Compound, Symmetry, Case, Theory, Remark, Result, lab value
Ag2HgSe4, I41/a, -, HSE12, -, calculated smallest direct gap 1.214 eV; hole mass (harmonic mean over directions) 0.503 m_e, -
MgSe, R3m, -, mBJ, -, calculated smallest direct gap 4.060 eV, "MgSe (zinc blende, F-43m): band gap 4.05 eV (300 K)"
ZrGeSiN4, "Imma, no. 74", -, M05, -, calculated smallest direct gap 2.517 eV, -
Pb2HfZrO6, Imm2, -, TASK, -, calculated smallest direct gap 3.306 eV, -
Mg2Cd3S5, R-3m, +2% biaxial strain in the (10-10) plane, hybrid DFT (HSE06), -, calculated smallest direct gap 2.309 eV, -
MgHgZn2Te4, "P3m1, no. 156", -, hybrid DFT (HSE06), -, calculated smallest direct gap 1.311 eV, -
2H-YCuO2, P63/mmc, "+1% biaxial strain in the (0001) plane, other dimensions held", hybrid DFT (HSE06), -, calculated smallest direct gap 4.045 eV, -
In2GaAlAs3P, "Cm, no. 8", -2% equibiaxial strain in (001), hybrid DFT (HSE06), -, "calculated smallest direct gap 1.318 eV; energy relative to the unstrained cell 7.844 meV/atom; mean in-plane stress, positive in tension -2.579 GPa", -
NaLiZnS2, P3m1, -, r2SCAN0, -, calculated smallest direct gap 4.093 eV, "NaLiZnS2 (alloy, P-3m1): band gap 3.41 eV (UV-Vis transmission)"
SnSiGe2, "R3m, no. 160", 2 GPa, HSE12, -, calculated smallest direct gap 0.598 eV, -
W4STe7, P3m1, -, HISS+SOC, doubtful: the gap is so narrow that the bands may be crossed or inverted, calculated smallest direct gap 0.063 eV, -
SrZrP2O8, P-3m1, -, r2SCANh+SOC, -, calculated smallest direct gap 5.321 eV, -
NbVO5, Pmn21, -, hybrid DFT (HSE06), -, calculated smallest direct gap 3.578 eV, -
BeLi2Br4, I-42m, -, LDA (VWN), -, calculated smallest direct gap 4.801 eV, -
CS2 (carbon disulfide), "R-3c, no. 167", 8 GPa, HSE06+D3(BJ), -, calculated smallest direct gap 2.518 eV, -
SrCaO4, "C2, no. 5", +3% equibiaxial strain in (001), DFT (r2SCAN), -, calculated smallest direct gap 3.923 eV, -
Zn2Pb3Te5, "I-4m2, no. 119", cell parameters taken from Zn2Hg3Te5, hybrid DFT (HSE06), -, calculated smallest direct gap 0.423 eV, -
HgMoO4 (mercury(II) molybdate), "C2/c, no. 15", +0.8% axial strain in the [100] direction, hybrid DFT (HSE06), -, calculated smallest direct gap 3.750 eV, -
Cs2ScGaTe4, "C2, no. 5", -, DFT (LDA), -, calculated smallest direct gap 1.629 eV, -
Hf2SnSSe5, "P3m1, no. 156", -, r2SCAN+D3(BJ), -, calculated smallest direct gap 1.389 eV, -
Y2SnSe4, "C2/m, no. 12", -, hybrid DFT (HSE06), -, calculated smallest direct gap 1.885 eV, -
Ag2Al2S2TeSe, "P1, no. 1", -, hybrid DFT (HSE06), -, calculated smallest direct gap 2.464 eV, -
InAl3As4, "P-43m, no. 215", -1.6% axial strain in the [001] direction, DD-r2SCANH, -, calculated smallest direct gap 2.182 eV, -
CaNa2SiSTe3, "Cm, no. 8", cell parameters taken from CaAg2SiSTe3, hybrid DFT (HSE06), -, calculated smallest direct gap 2.712 eV, -
InAl3PAs3, Pmm2, -1% uniaxial strain along [010], DD-r2SCANH, -, calculated smallest direct gap 2.227 eV, -
Cd4Zn2Se5Te, "P3m1, no. 156", 1 GPa, hybrid DFT (HSE06), -, calculated smallest direct gap 0.781 eV, -
Li2TlCl3, "Immm, no. 71", -, DFT (PBEsol), -, calculated smallest direct gap 3.677 eV, -
CdHgS2, Pmn21, -, DFT (r2SCAN), -, calculated smallest direct gap 0.579 eV, -
Ca4Zr3PbO12, Im-3m, -, WC, -, calculated smallest direct gap 2.969 eV, -
B1 lead sulfide, -, -, hybrid DFT (HSE06), -, calculated smallest direct gap 0.793 eV, "smallest direct gap 0.41 eV (rocksalt, 300 K)"
CsRbSn2O3, "R-3m, no. 166", 1.5 GPa, DD-r2SCANH, -, calculated smallest direct gap 2.300 eV, -
CaZr2TeO8, "Cmmm, no. 65", -1.5% equibiaxial strain in (001), AM05, -, calculated smallest direct gap 2.828 eV, -